orthorhombic MgZnSnO4 [No. 74]
functional: DFT (PBEsol)
calculated lowest direct bandgap: 1.450 eV

wurtzite aluminum monophosphide [No. 186]
functional: WC
calculated lowest direct bandgap: 2.328 eV
experimental value: AlP (zincblende, F-43m): smallest direct gap = 3.63 eV (4 K, optical)

4H-carborundum, -0.8% strain applied along the [0001] axis
functional: DFT (PBEsol)
calculated lowest direct bandgap: 3.265 eV
experimental value: unstrained SiC (cubic, F-43m): smallest direct gap = 6.0 eV (300 K)

beta-sodium tetrathiophosphate
functional: DFT (PBEsol)
calculated lowest direct bandgap: 2.140 eV
experimental value: Na3PS4 (P-421c): band gap = 4.05 eV (powder, UV-vis diffuse reflectance)

hexagonal CsHgBr3 [No. 186]
functional: r2SCAN meta-GGA
calculated lowest direct bandgap: 1.960 eV
experimental value: CsHgBr3 (trigonal noncentrosymmetric, P32): band gap = 3.0 eV (powder, UV-vis diffuse reflectance)

C [Fd-3m], +2% biaxial strain in the (110) plane
functional: GW (G0W0 from PBE)
calculated lowest direct bandgap: 6.752 eV
experimental value: unstrained C (diamond, Fd-3m): smallest direct gap = 7.3 eV (298 K)

orthorhombic zirconium(IV) oxide [No. 60], [100]–[001] shear strain: +2.25%
functional: DFT (PBE)
calculated lowest direct bandgap: 3.702 eV
experimental value: unstrained ZrO2 (monoclinic, P21/c): smallest direct gap = 5.3 eV (electron energy loss spectroscopy)

2H delafossite copper aluminum dioxide
functional: DFT (PBE)
calculated lowest direct bandgap: 2.560 eV

HfGe2Si3N8 [C2], -3% biaxial strain in the (001) plane, other dimensions held
functional: HSE06@PBE
calculated lowest direct bandgap: 3.381 eV

tetragonal GaBP2 [No. 115], pressurized to 5 GPa
functional: SCAN
calculated lowest direct bandgap: 0.944 eV

cubic Sn2ScTaO6 [No. 225], pressurized to 10 GPa
functional: HSE06 hybrid DFT
calculated lowest direct bandgap: 2.712 eV

2H-tungsten(IV) selenide, biaxially strained by -1.5% in the (0001) plane
functional: PBE+D3(BJ)
calculated lowest direct bandgap: 1.761 eV
experimental value: unstrained WSe2 (2H, P63/mmc): smallest direct gap = 1.78 eV (single crystal, 117 K, A exciton series limit, n = 2 to 5, thickness above 200 nm, exciton absorption series)

rhombohedral diindium trisulfide [No. 166], at the lattice parameters of Sb2S3
functional: r2SCAN+D3(BJ)
calculated lowest direct bandgap: 1.349 eV
experimental value: unstrained In2S3 (β, I41/amd): smallest direct gap = 2.0 eV (300 K, optical)

tetragonal Cs2PbCdCl6 [No. 123], biaxially strained by -0.5% in the (001) plane
functional: DFT (PBEsol)
calculated lowest direct bandgap: 2.280 eV

Mg3Sb2 [P-3m1]
functional: DFT-LDA
calculated lowest direct bandgap: 1.193 eV

Al2AsSb [R3m], -3% uniaxial strain along [0001]
functional: HSE06@PBE
calculated lowest direct bandgap: 1.082 eV